DFT results

trigonal YScGaN3 (P3m1, no. 156) | r²SCAN (remark: doubtful: it includes the strain energy of another functional's geometry) | formation energy: -1.38 eV/atom
monoclinic Pd2Au3Ag (C2/m, no. 12), -0.5% biaxial strain in the (001) plane | GGA-PBEsol | density of states within about 0.2 eV of the Fermi level: 0.340 states/eV per atom | energy relative to the unstrained cell: 0.584 meV/atom | mean in-plane stress, positive in tension: -1.344 GPa
trigonal Sr2Bi2Se5 (P-3m1, no. 164) | rev-vdW-DF2 | density: 6.136 g/cm³ | mean distance to the nearest neighbour: 2.998 Å | lattice constant a: 4.286 Å | lattice constant c: 16.81 Å | mean distance from the Sr site to its 6 nearest neighbours: 3.082 Å
trigonal Co3Ni4Ge4 (P3m1, no. 156), -0.5% biaxial strain in the (11-20) plane | GGA-PBEsol | lattice constant a: 3.910 Å | lattice constant c: 9.766 Å | density: 8.973 g/cm³ | mean distance to the nearest neighbour: 2.330 Å | shortest distance from Co to its first shell of neighbours: 2.258 Å | longest distance from Co to its first shell of neighbours: 2.602 Å
tetragonal HfZrO4 (I41/a, no. 88), +3% biaxial strain in the (001) plane | r²SCAN (remark: doubtful) | hole mass (harmonic mean over directions): 1.373 m_e
NaLaCrO4 (P4/nmm) | PBE+U | volume: 13.1 Å³/atom
InN, +1.5% uniaxial strain along [1-100] | GGA-PBEsol (remark: without LO-TO splitting) | highest zone-center phonon frequency: 557 cm-1; vs experiment: InN (F-43m): highest zone-centre phonon = 457 cm⁻¹ (film, Raman scattering)
B2 ScRu (Pm-3m) | r²SCAN | density of states within about 0.2 eV of the Fermi level: 0.856 states/eV per atom | mean Fermi velocity: 5.498 10⁵ m/s
tetragonal PbTiO3 (P4mm, no. 99), +1.6% uniaxial strain along [001], other dimensions held | GGA-PBE | static dielectric constant: 31.1; vs experiment: unstrained PbTiO3 (P4mm): static permittivity = 203 (eps33, constant stress, poled)
CdGeN2 (P-6m2) | rev-vdW-DF2 (remark: doubtful) | mean Fermi velocity: 3.045 10⁵ m/s
V3AlC2 (P63/mmc) | BLYP | density of states within about 0.4 eV of the Fermi level: 0.503 states/eV per atom
tetragonal PbPtHfO4 (I4mm, no. 107) | rVV10 | mean electron effective mass: 0.37 m_e
rhombohedral K2CdSe2O6 (R-3m, no. 166) | HSE06@PBE | computed smallest direct gap: 5.646 eV
MgZnO2 (R-3m) | GGA-PBE | computed smallest direct gap: 2.064 eV; vs experiment: MgZnO2 (alloy, P63mc): band gap = 4.5 eV (film)
orthorhombic SrPbAsBr (Pmm2, no. 25), at 1.5 GPa | PBE+D3(BJ) (remark: doubtful) | mean electron effective mass: 0.82 m_e
cubic Zr3Ag (Pm-3m, no. 221), -1% biaxial strain in the (001) plane | MACE-MPA-0 (machine-learned potential) | energy relative to the unstrained cell: 0.702 meV/atom | mean in-plane stress, positive in tension: -0.548 GPa